Computed values

Calculations on TiSn2TaSe5S3 in Pm with r2SCAN+rVV10 (remark: doubtful: it includes the strain energy of another functional's geometry) yield an E_mix (ref. TiSn2TaS8 and TiSn2TaSe8, both P2/m) of -3.681 meV per atom.
Calculations on Pt2Ni2Cu5Al(100) surface in C2 (6.3 Å slab) with DFT-r2SCAN yield a mean nearest-neighbour (NN) spacing of 2.508 Å, a film thickness measured between the outermost atomic centers of 4.333 Å and a shortest interatomic distance of 2.436 Å.
Calculations on the point defect S_C⁰ in Na2CS3 in C2/c (36-atom supercell, referenced to the pure elements) with DFT-r2SCAN yield a defect formation enthalpy ΔH_f of -0.11 eV.
Calculations on ordered Rb2S0.5Se0.5 in R-3m with DFT-PBEsol yield a modulus of rigidity (Hill average) of 7.42 GPa, a Young's modulus (Voigt–Reuss–Hill average) of 19.36 GPa, a stiffness matrix element C11 of 25.78 GPa, a stiffness matrix element C12 of 11.33 GPa and a stiffness matrix element C13 of 12.18 GPa.
Calculations on NbVMo2(110) surface in Fm-3m (8.8 Å slab) with DFT-r2SCAN yield a vacuum work function of 4.53 eV.
With DFT-PBEsol, we obtain for Cd2SnO4(100) surface in C2/m (10.0 Å slab) a surface formation energy of 0.58 J/m2.
Calculations on TbNi2P2 in I4/mmm with DFT-HSE06 yield a net magnetic moment μ of 1.20 μB/atom.
Calculations on palmierite-type Sr3V2O8 with PET-OMat-S (machine-learned potential) yield a V/N of 14.7 A^3/atom. In the lab, Sr3V2O8 (R-3m) shows a volume of 14.10 Å³/atom (diffraction).